NiTiP2O8 in R3, rhombohedral by r2SCAN+U → pressure derivative of the band gap 3.7 meV/GPa, computed bandgap volume deformation potential α_V -0.53 eV, computed dE_g^dir/d ln V -0.54 eV, logarithmic volume derivative of the magnetic moment -0.03, inverse volume compressibility 142 GPa
C9H14CdN3NaO10 in P-1, triclinic by r2SCAN+rVV10 → pressure derivative of the band gap -30.2 meV/GPa, computed bandgap volume deformation potential α_V 0.60 eV, computed dE_g^dir/d ln V 0.08 eV, inverse volume compressibility 19.9 GPa
BaMo3O10 (barium molybdenum oxide) in P21/c, monoclinic by r2SCAN meta-GGA → pressure derivative of the band gap -5.9 meV/GPa, computed bandgap volume deformation potential α_V 0.25 eV, computed dE_g^dir/d ln V -0.21 eV, inverse volume compressibility 42.8 GPa
Al2BaTeO6 in C2/c, monoclinic by r2SCAN meta-GGA → pressure derivative of the band gap 7.0 meV/GPa, computed bandgap volume deformation potential α_V -0.44 eV, computed dE_g^dir/d ln V -0.31 eV, inverse volume compressibility 62.6 GPa
La4Al2O9 (lanthanum aluminum oxide) in P21/c, monoclinic by r2SCAN meta-GGA → pressure derivative of the band gap 27.1 meV/GPa, computed bandgap volume deformation potential α_V -3.18 eV, computed dE_g^dir/d ln V -3.20 eV, inverse volume compressibility 117 GPa
TiMnGeO6 in P42nm, tetragonal by r2SCAN+U → pressure derivative of the band gap 23.3 meV/GPa, computed bandgap volume deformation potential α_V -5.56 eV, computed dE_g^dir/d ln V -6.23 eV, logarithmic volume derivative of the magnetic moment 0.50, inverse volume compressibility 239 GPa
LiAgGaF5 in C2/c by r2SCAN meta-GGA → pressure derivative of the band gap -35.2 meV/GPa, computed bandgap volume deformation potential α_V 1.46 eV, computed dE_g^dir/d ln V 1.46 eV, inverse volume compressibility 41.4 GPa
BN in P63/mmc, hexagonal by r2SCAN+rVV10 → pressure derivative of the band gap -196 meV/GPa, computed bandgap volume deformation potential α_V 5.85 eV, computed dE_g^dir/d ln V 4.51 eV, inverse volume compressibility 29.9 GPa [lab value: pressure slope of the gap -36 meV/GPa (for the indirect gap, from the optical absorption edge), bulk modulus 27.4 GPa (hexagonal layered, AA' stacking, 300 K, high-pressure powder XRD in diamond anvil cell)]
C3H9Al3NO14P3 in Cc, monoclinic by r2SCAN+rVV10 → pressure derivative of the band gap 2.7 meV/GPa, computed bandgap volume deformation potential α_V -0.11 eV, computed dE_g^dir/d ln V -0.15 eV, inverse volume compressibility 41.2 GPa
NiScAlO4 in Imma by r2SCAN+U → pressure derivative of the band gap 4.9 meV/GPa, computed bandgap volume deformation potential α_V -0.99 eV, computed dE_g^dir/d ln V -1.01 eV, logarithmic volume derivative of the magnetic moment 0.01, inverse volume compressibility 201 GPa
NaSrRhH6 (sodium strontium rhodium hydride) in F-43m, cubic by r2SCAN meta-GGA → pressure derivative of the band gap 11.0 meV/GPa, computed bandgap volume deformation potential α_V -0.44 eV, computed dE_g^dir/d ln V -0.48 eV, inverse volume compressibility 39.8 GPa
Ca2OSe in P4/nmm by r2SCAN meta-GGA → pressure derivative of the band gap -30.4 meV/GPa, computed bandgap volume deformation potential α_V 1.95 eV, computed dE_g^dir/d ln V 1.95 eV, inverse volume compressibility 64.2 GPa
Ba2MgS3 (barium magnesium sulfide) in Pnma, orthorhombic by r2SCAN+rVV10 → pressure derivative of the band gap -36.7 meV/GPa, computed bandgap volume deformation potential α_V 1.74 eV, computed dE_g^dir/d ln V 1.74 eV, inverse volume compressibility 47.4 GPa
La2InN3 (lanthanum indium nitride) in C2/c, monoclinic by r2SCAN meta-GGA → pressure derivative of the band gap 10.9 meV/GPa, computed bandgap volume deformation potential α_V -1.00 eV, computed dE_g^dir/d ln V -1.00 eV, inverse volume compressibility 91.7 GPa
LaBa2AsO6 in Fm-3m, cubic by r2SCAN meta-GGA → pressure derivative of the band gap 71.5 meV/GPa, computed bandgap volume deformation potential α_V -10.0 eV, computed dE_g^dir/d ln V -10.1 eV, inverse volume compressibility 140 GPa
WO3 (tungsten oxide) in Cmcm, orthorhombic by r2SCAN meta-GGA → pressure derivative of the band gap -24.2 meV/GPa, computed bandgap volume deformation potential α_V 3.70 eV, computed dE_g^dir/d ln V 4.23 eV, inverse volume compressibility 153 GPa [lab value: WO3 (P21/c): bulk modulus 27 GPa]
AlPS4 in I-4, tetragonal by r2SCAN meta-GGA → pressure derivative of the band gap -108 meV/GPa, computed bandgap volume deformation potential α_V 2.78 eV, computed dE_g^dir/d ln V 0.31 eV, inverse volume compressibility 25.8 GPa
C4H8Li2O8 in P-1, triclinic by r2SCAN+rVV10 → pressure derivative of the band gap -42.3 meV/GPa, computed bandgap volume deformation potential α_V 1.32 eV, computed dE_g^dir/d ln V 1.91 eV, inverse volume compressibility 31.3 GPa
Y2O3 (yttrium oxide) in P21/m, monoclinic by r2SCAN meta-GGA → pressure derivative of the band gap -10.0 meV/GPa, computed bandgap volume deformation potential α_V 1.50 eV, computed dE_g^dir/d ln V 1.50 eV, inverse volume compressibility 150 GPa [lab value: Y2O3 (C-type cubic bixbyite, Ia-3): bulk modulus 147 GPa (powder, high-pressure XRD)]
Ca3Ga3TaSi2O14 in P321 by r2SCAN meta-GGA → pressure derivative of the band gap 34.3 meV/GPa, computed bandgap volume deformation potential α_V -3.81 eV, inverse volume compressibility 111 GPa
Al2MnCoBa2F14 in C2/c, monoclinic by r2SCAN+U → pressure derivative of the band gap -15.5 meV/GPa, computed bandgap volume deformation potential α_V 1.18 eV, computed dE_g^dir/d ln V 1.16 eV, logarithmic volume derivative of the magnetic moment 0.01, inverse volume compressibility 76.3 GPa
GaCa2GeN in P21/m, monoclinic by r2SCAN meta-GGA → pressure derivative of the band gap -10.2 meV/GPa, computed bandgap volume deformation potential α_V 0.60 eV, computed dE_g^dir/d ln V 0.87 eV, inverse volume compressibility 58.5 GPa
CeHo3S6 in P21/m by r2SCAN meta-GGA (remark: 4f levels left out; 4f moments left out) → pressure derivative of the band gap -65.9 meV/GPa, computed bandgap volume deformation potential α_V 5.05 eV, computed dE_g^dir/d ln V 5.43 eV, logarithmic volume derivative of the magnetic moment 0.13, inverse volume compressibility 76.6 GPa
RbNbO3 (rubidium niobium oxide) in P-1, triclinic by r2SCAN meta-GGA → pressure derivative of the band gap 37.9 meV/GPa, computed bandgap volume deformation potential α_V -1.50 eV, computed dE_g^dir/d ln V -1.52 eV, inverse volume compressibility 39.5 GPa